{"formula": "LaY₂Ni intermetallic", "sg": "Pnma", "xc": "r2SCAN", "formation energy [eV per atom]": -0.19}
{"formula": "Sc₄SiN₃", "sg": "P6₃/mmc", "xc": "r2SCAN", "formation energy [eV per atom]": -1.78}
{"formula": "orthorhombic Ag2SO4", "sg": "Fddd", "experiment": "formation enthalpy = -716 kJ/mol (298.15 K, evaluated thermochemical table)", "xc": "r2SCAN+rVV10", "formation energy [eV per atom]": -1.01}
{"formula": "Sr₂Pd intermetallic", "sg": "Pnma", "xc": "r2SCAN+rVV10", "formation energy [eV per atom]": -0.39}
{"formula": "lead bismuth selenide Pb₇Bi₄Se₁₃", "sg": "C2/m", "xc": "r2SCAN+rVV10", "formation energy [eV per atom]": -0.57}
{"formula": "MnV2O4", "sg": "Fd-3m", "xc": "r2SCAN", "formation energy [eV per atom]": -2.48}
{"formula": "CuGaTeO₆", "sg": "P4₂nm", "xc": "r2SCAN+U", "formation energy [eV per atom]": -1.27}
{"formula": "lutetium carbide Lu₂C", "sg": "R-3m", "xc": "r2SCAN", "formation energy [eV per atom]": -0.48}
{"formula": "SbCl₅", "sg": "P6₃/mmc", "xc": "r2SCAN+D4", "formation energy [eV per atom]": -0.86}
{"formula": "yttrium arsenide Y₄As₃", "sg": "R-3m", "xc": "r2SCAN+rVV10", "formation energy [eV per atom]": -1.51}
{"formula": "copper magnesium gallium sulfide CuMg₂GaS₄", "sg": "I-42m", "xc": "r2SCAN", "formation energy [eV per atom]": -1.16}
{"formula": "titanium carbide Ti₆C₅", "sg": "P-3m1", "xc": "r2SCAN", "formation energy [eV per atom]": -0.91}
{"formula": "LaIrIn₄ intermetallic", "sg": "Cmcm", "xc": "r2SCAN+rVV10", "formation energy [eV per atom]": -0.57}
{"formula": "InGa2AlO6", "sg": "Cm", "xc": "r2SCAN", "formation energy [eV per atom]": -2.29}
{"formula": "strontium bismuth oxide SrBi₂O₆", "sg": "P-31m", "xc": "r2SCAN", "formation energy [eV per atom]": -1.49}
{"formula": "half-Heusler LuPdSb", "xc": "r2SCAN", "formation energy [eV per atom]": -1.17}
{"formula": "L21 Cu₂MnAl", "xc": "r2SCAN", "formation energy [eV per atom]": -0.23}
{"formula": "lithium cadmium aluminum telluride LiCdAlTe₃", "sg": "Cm", "xc": "HSE06", "formation energy [eV per atom]": -0.75}
{"formula": "Mg₂PdSn intermetallic", "sg": "F-43m", "xc": "r2SCAN", "formation energy [eV per atom]": -0.32}
{"formula": "BaAl₄ intermetallic", "sg": "I4/mmm", "experiment": "formation enthalpy = -0.243 eV/atom (298 K)", "xc": "r2SCAN", "formation energy [eV per atom]": -0.28}
{"formula": "YCuSeS", "sg": "P3m1", "xc": "HSE06", "formation energy [eV per atom]": -1.54}
{"formula": "Hf₂Sb₃Te", "sg": "P2₁/m", "xc": "r2SCAN+rVV10", "formation energy [eV per atom]": -0.50}
{"formula": "NdMo6S8", "sg": "R-3", "xc": "r2SCAN+rVV10", "formation energy [eV per atom]": -1.09}
{"formula": "calcium lead oxide Ca₉Pb₃O₂", "sg": "P-3m1", "xc": "r2SCAN", "formation energy [eV per atom]": -1.40}